Calculated properties

[r2SCAN meta-GGA] La3Ti2N3O4 (space group I-4m2), at 12 GPa: calculated band-gap energy = 1.3 eV
[DFT (PBE)] perovskite-type RbNbO3 (space group Amm2): calculated band-gap energy = 2.9 eV
[DFT (PBEsol)] CrOCl (space group P2/c): calculated band-gap energy = 1.3 eV [measured: CrOCl (Pmmn): band gap = 2.8 eV]
[PW91] rock-salt ScN (space group Fm-3m), +3.6% biaxial strain in the (001) plane, other dimensions held: calculated band-gap energy = 0.0 eV [measured: unstrained ScN (Fm-3m): band gap = 0.9 eV]
[LAK] CoPt3Si4 (space group Pm): calculated band-gap energy = 0.0 eV
[PBEsol+D3] Cs2Ge2Cl3Br3 (space group P-4m2): calculated band-gap energy = 0.4 eV
[DFT (PBE)] HfWSi2 (space group P4/mmm): calculated band-gap energy = 0.0 eV
[GW (G0W0 from PBE)] half-Heusler ScPtSb: calculated band-gap energy = 0.7 eV
[non-SCC DFTB+LJ (tight binding)] h-BN, -2.25% (0001) biaxial strain: calculated band-gap energy = 3.5 eV [measured: unstrained BN (hexagonal, P63/mmc): band gap = 6.4 eV (approximate)]
[vdW-DF-cx] InSbI6 (space group R3), lattice parameters set to BiSbI6 values: calculated band-gap energy = 1.4 eV
[BLYP] ordered Hf0.5Zr0.5N (space group C2/m), +3% [001] uniaxial strain, lateral dimensions fixed: calculated band-gap energy = 0.0 eV
[optB86b-vdW] Ti4AlN3 (space group P63/mmc), +2% biaxial strain in the (0001) plane: calculated band-gap energy = 0.0 eV [measured: unstrained Ti4AlN3 (P63/mmc): band gap = 0 eV (a metal, no gap)]
[DFT (PBE)] Ba4As3 (space group I-43d), ε_[001] = -4.5%, uniaxial: calculated band-gap energy = 0.0 eV
[PBE0@PBE] NaAgCl2 (space group P4/mmm), +1.6% (110) biaxial strain: calculated band-gap energy = 3.5 eV
[PBE+D3(BJ)] In3GaSe4 (space group P3m1), +1% biaxial strain in the (10-10) plane: calculated band-gap energy = 0.3 eV
[HSE06 hybrid DFT] Ta3VS7Se (space group P3m1): calculated band-gap energy = 0.0 eV
[PBE0] ordered W0.5Mo0.5Te2 (space group P-6m2): calculated band-gap energy = 1.8 eV
[GW (G0W0 from PBE)] 2H-Si: calculated band-gap energy = 0.9 eV [measured: band gap = 1.2 eV (4-layer polytype, optical transmission)]
[rev-vdW-DF2] Mn2Ge2Se3Te (space group Pm), ε_[100] = -2.4%, uniaxial: calculated band-gap energy = 0.0 eV
[r2SCAN meta-GGA] Zr6TiN7 (space group R-3m): calculated band-gap energy = 0.0 eV
[GFN1-xTB (tight binding)] ordered Ge0.5Si2.5N4 (space group Pm), +0.5% (010) biaxial strain: calculated band-gap energy = 3.8 eV
[revTPSS] CsRbH2 (space group R-3m): calculated band-gap energy = 2.9 eV
[PBE+U] NaCoZr2Cl11 (space group C2/m): calculated band-gap energy = 2.3 eV
[DFT (PBEsol)] SnSSe, sheet, +2% biaxial strain in its plane: calculated band-gap energy = 1.0 eV